When Ta2PaB3O12 (space group #2) is calculated with DFT-r2SCAN, the shear modulus G is 128 GPa and the modulus of elasticity is 329 GPa.

We ran r2SCAN+rVV10 on DyCsSb2Te5(001) surface (space group #62) (remark: 4f levels left out) and found that its ionization potential is 5.1 eV.

We ran HSEsol on InSbS3 (space group #62) and found that its net spin moment is 0.0 Bohr magnetons per atom.

We ran Boltzmann equation in r2SCAN on Pt3MnO8 (space group #26) (remark: without scattering by spins) and found that its max-to-min anisotropy ratio of the phonon thermal conductivity at 300 K from r²SCAN BTE calculations is 2.86, its lowest principal lattice thermal conductivity at 300 K from the phonon Boltzmann equation with r2SCAN force constants is 26.95 W m-1 K-1 and its directionally averaged lattice contribution to the thermal conductivity at 300 K (DFT, r2SCAN) is 46.6 W m-1 K-1.

When ordered RuSe0.5S1.5 (space group #4) (temperature: 300) is calculated with DFT-r2SCAN, the lattice contribution to the c-axis thermal conductivity at 300 K from Boltzmann transport theory at the r2SCAN level is 19.82 W m-1 K-1 and the lattice thermal conductivity enhancement on isotopic purification at 300 K (r2SCAN) is 5.5 %.

When Sr3Ir2O8 (space group P-6) is calculated with DFT-r2SCAN, the average volume per atom is 14 A^3/atom.

When PtRhSb (space group #62) is calculated with r2SCAN+rVV10 (remark: with spin-orbit coupling), the E_compound − E_competing phases is 67 meV atom⁻¹.

We ran r2SCAN+rVV10 on Rb3Ge2Br7(021) surface (space group #14) and found that its surface formation energy is 0.2 J m-2.

When Ni3V2O8 (space group Cmce) is calculated with r2SCAN+U with the gap of HSE06, with independent particles, the film extinction coefficient at 193 nm is 1.33 and the n (film, λ = 193 nm) is 2.29.

We ran isotropic Eliashberg theory in r2SCAN on Tc3MoSc2 (space group #194) and found that its isotropic Eliashberg T_c is 4.5 K.

When Ca5(BO3)3F (space group Cm) is calculated with DFT-r2SCAN, the ion-clamped dielectric constant is 2.79, the frequency of the lowest-lying optic mode at the zone centre is 36 1/cm and the highest optical phonon frequency for q → 0 including the nonanalytic term is 1373 1/cm.

When HfO2 (monoclinic, P21/c) is measured, the highest zone-centre phonon is 774 cm⁻¹ (highest Raman-active mode, Raman spectroscopy). When hafnium oxide (HfO2) (space group #14) is calculated with r2SCAN, harmonic, the lowest zone-centre optical mode frequency calculated with r2SCAN (negative if imaginary) is -113 1/cm, the maximum Γ-point phonon frequency ω_max (r²SCAN, no non-analytic term correction) is 776 1/cm, the lowest r2SCAN vibrational frequency among modes that double the unit cell (negative for an imaginary mode) is -106 1/cm, the frequency of the most unstable phonon mode from r2SCAN (negative, or 0 if all modes are stable) is -113 1/cm and the highest frequency in the r²SCAN phonon dispersion is 784 1/cm.

When HfAuSn (space group F-43m) is calculated with DFT-r2SCAN, the net spin moment is 0.0 Bohr magnetons per atom.

We ran r2SCAN+U on ordered Lu2Hf0.5Ti1.5O7 (space group #9) and found that its compression modulus is 163 GPa.

When Cu3La3P4 (space group #220) is calculated with DFT-PBEsol, the shear modulus G is 50 GPa and the modulus of elasticity is 128 GPa.

When Cd2Ni (space group #63) is calculated with DFT-r2SCAN, the calculated band gap is 0.0 eV.

When ZnCdSiTe2Se2 (space group #5) is calculated with DFT-r2SCAN, the average volume per atom is 28 A^3/atom.

When aluminum metaborate (AlB3O6) (space group #62) is calculated with DFT-r2SCAN (remark: without LO-TO splitting), the highest phonon wavenumber at q = 0 (without LO–TO splitting) is 1612 1/cm.

When AlCdCsAs2(011) surface (space group #62) is calculated with r2SCAN+rVV10, the surface formation energy is 0.6 J m-2.

We ran DFT-r2SCAN on Ca3YSi4 (space group Pmm2) and found that its shear modulus G is 49 GPa and its modulus of elasticity is 117 GPa.

In experiments on MnS (F-43m), the volume is 21.95 Å³/atom (diffraction). We ran hybrid HSE06, at 300 K with vibrations on beta-manganese sulfide (space group #216) and found that its vibrationally corrected HSE06 volume V at T = 300 K is 22.26 A^3/atom.

When rhombohedral LaAlO3 (space group R-3c) (temperature: 300, grain: 20, mass of: Al, mass: 58.9) is calculated with Boltzmann equation in PET-MAD, on a structure that the potential relaxed and DFT didn't, with Al's mass set to 58.9, the wave-like tunneling fraction of κ_L at 300 K from the Boltzmann transport equation with a machine learning potential and one element's atomic mass altered is 5.03 %, the 4ph share of the total scattering rate of heat-carrying phonons at 300 K (phonon BTE with an ML potential, mass substitution on one element) is 7.2 %, the phonon mean free path at 50% cumulative lattice thermal conductivity at 300 K (BTE, machine-learning potential, one element's mass changed) is 8.4 nm, the a-axis lattice thermal conductivity at 300 K (BTE, machine-learned potential, atomic mass of one element modified) is 8.86 W m-1 K-1, the lattice thermal conductivity along the b axis at 300 K from the Boltzmann transport equation using a machine-learning potential with the atomic mass of one element changed is 8.86 W m-1 K-1 and the lattice thermal conductivity along the c axis at 300 K (BTE, machine-learning potential) with the atomic mass of one element changed is 10.35 W m-1 K-1.

When WMgYLiN4 (space group #7) is calculated with DFT-r2SCAN, the net spin moment is 0.0 Bohr magnetons per atom.

We ran DFT-r2SCAN on NbCsO2F2(100) surface (space group #38) (remark: may be polar) and found that its surface formation energy is 1.3 J m-2.

We ran G₀W₀@r2SCAN (with r2SCAN's spin-orbit coupling added) on NaBi4Mg2O4F9 (space group Cmc21) and found that its calculated lowest direct energy gap at the G0W0 level including spin–orbit interaction is 4.77 eV and its calculated G₀W₀+SOC gap difference E_g(direct) − E_g(fundamental) is 0.01 eV.

We ran DFT-r2SCAN on SnAlNb5Ta (space group #25) and found that its heat of formation is -0.2 eV/atom.

We ran DFT-r2SCAN on Mo3Si4 (space group #139) and found that its heat of formation is -0.4 eV/atom.

When ZnS (zincblende, F-43m) is measured, the band gap is 3.7 eV (300 K). We ran HSEsol on zinc sulfide (ZnS) (space group #136) and found that its calculated band gap is 3.4 eV.

When PtGe4 (space group Ccce) is calculated with DFT-r2SCAN, the redness minus yellowness (a* − b*) is 4.0.

In experiments on Nd2Zr2O7 (Fd-3m), the thermal conductivity is 1.6 W/(m K). We ran DFT-r2SCAN on neodymium zirconate (Nd2Zr2O7) (space group #227) (temperature: 300) and found that its r2SCAN Boltzmann-transport lattice thermal conductivity κ_l along the best-conducting direction at 300 K is 1.76 W m-1 K-1, its κ_L (avg., isotopically pure, 300 K, r2SCAN-BTE) is 1.76 W m-1 K-1, its r2SCAN BTE 4ph share of heat-carrying phonon scattering at T = 300 K is 15.0 %, its Λ at κ_cum/κ_L = 0.5 (r2SCAN phonon BTE, 300 K) is 26.2 nm, its lattice thermal conductivity κ_a at 300 K from r2SCAN BTE calculations is 1.76 W m-1 K-1 and its b-axis lattice thermal conductivity at 300 K from the Boltzmann transport equation with r2SCAN is 1.76 W m-1 K-1.

We ran DFT-r2SCAN on Zn2Pd4As(112) surface (space group #123) and found that its electron work function is 4.8 eV.

When HfCuTlS3 (space group #62) is calculated with DFT-HSE06, the calculated direct gap E_g^dir is 1.60 eV.